chalcopyrite LiInTe2 (I-42d) / r²SCAN+rVV10 / volume: 32.7 Å³ per atom
Ba2LuOsO6 (Fm-3m) / DFT-PBE / volume: 14.6 Å³ per atom
tetragonal Ti$_4$Re$_2$Cu (I4mm, no. 107) / DFT (r2SCAN) / volume: 15.1 Å³ per atom
rhombohedral strontium yttrium tantalate (R$\bar{3}$, no. 148) / r²SCANh / volume: 14.1 Å³ per atom [measured: Sr2YTaO6 (P21/c): volume 14.04 Å³/atom (293 K, diffraction)]